{"compound": "Y₃Si₆N₁₁", "space_group": "P4bm", "system": "-0.75% (110) biaxial strain", "method": "HSE06@PBE", "computed VBM–CBM gap [eV]": 4.44}
{"compound": "ordered W₀.₂₅Mo₀.₇₅S₂", "system": "nanosheet, +3% uniaxial strain along the shortest lattice vector", "method": "DFT (PBE)", "electron effective mass [m_e]": 0.39}
{"compound": "SnGe₂C₃", "space_group": "Cc", "system": "ordered, space group Cc", "method": "PET-MAD-S 1.6 (machine-learned potential)", "atomic volume [Å^3/atom]": 13.2}
{"compound": "Si₇C₃", "space_group": "R3m", "system": "-0.75% (0001) biaxial strain", "method": "PET-OMAD-S (machine-learned potential)", "strain energy [meV/atom]": 0.691, "avg. in-plane stress (+ = tension) [GPa]": -1.050}
{"compound": "La2NiZnS6", "space_group": "R-3", "system": "at 4 GPa", "method": "DFT (PBEsol)", "Fermi-level density of states [states/eV per atom]": 0.459}
{"compound": "LiNbO3", "space_group": "Pm-3m", "method": "MACE-MPA-0 (machine-learned potential)", "ΔE relative to R3m [meV/atom]": 93.84}
{"compound": "6H-GeC", "system": "relaxed from P63mc polymorph 2", "method": "DFT (PBE)", "remark": "doubtful: it includes the strain energy of another functional's geometry", "E_f [eV per atom]": 0.40}
{"compound": "cubic double perovskite Sr₂MnMoO₆", "space_group": "Fm3̄m", "experimental value": "Sr2MnMoO6 (P21/c): ordered moment 4.17 μB (for Mn, 1.8 K, neutron powder diffraction)", "method": "DFT (r2SCAN)", "density of states within about 0.2 eV of the Fermi energy [states/eV per atom]": 0.325, "spin polarization near E_F [%]": 9.05, "maximum atom-resolved spin moment [Bohr magnetons]": 3.647}
{"compound": "Al4GaN5", "space_group": "R-3m", "method": "PET-MAD-S 1.6 (machine-learned potential)", "remark": "without LO-TO splitting", "maximum zone-center phonon frequency (no LO-TO splitting) [cm-1]": 822}
{"compound": "BiScO₃", "space_group": "Pm3̄m", "system": "under an applied pressure of 5 GPa", "method": "DFT (r2SCAN)", "remark": "without LO-TO splitting", "maximum zone-center phonon frequency (no LO-TO splitting) [cm-1]": 708}
{"compound": "TbMo₂Fe₁₀", "space_group": "Immm", "method": "DFT (PBE)", "E_f [eV per atom]": -0.01}
{"compound": "Sb", "system": "nanosheet, biaxial strain ε_∥ = +2%", "method": "DFT-LDA", "strain energy [meV/atom]": 7.822, "mean in-plane 2D stress (positive = tensile) [N/m]": 1.374}
{"compound": "ordered Mg₀.₅Zn₀.₅O", "space_group": "P4/mmm", "system": "+3% (001) biaxial strain", "experimental value": "Mg0.5Zn0.5O (alloy, P63mc): band gap 4.5 eV (film)", "method": "HSE06@PBE", "computed VBM–CBM gap [eV]": 2.92}
{"compound": "Tl₃BiF₆", "space_group": "Fm3̄m", "system": "under an applied pressure of 1 GPa", "method": "PBE0", "computed VBM–CBM gap [eV]": 3.26}
{"compound": "GaS", "system": "nanosheet, uniaxial strain of +1.5% in the sheet plane, transverse to the shortest primitive vector", "method": "DFT (PBE)", "computed VBM–CBM gap [eV]": 2.46}
{"compound": "Cu₃In₂AlO₆", "space_group": "C2/m", "system": "+4.5% [001] uniaxial strain, lateral dimensions fixed", "method": "PBEsol+D3", "remark": "doubtful", "hole eff. mass (directional harmonic avg.) [m_e]": 2.034}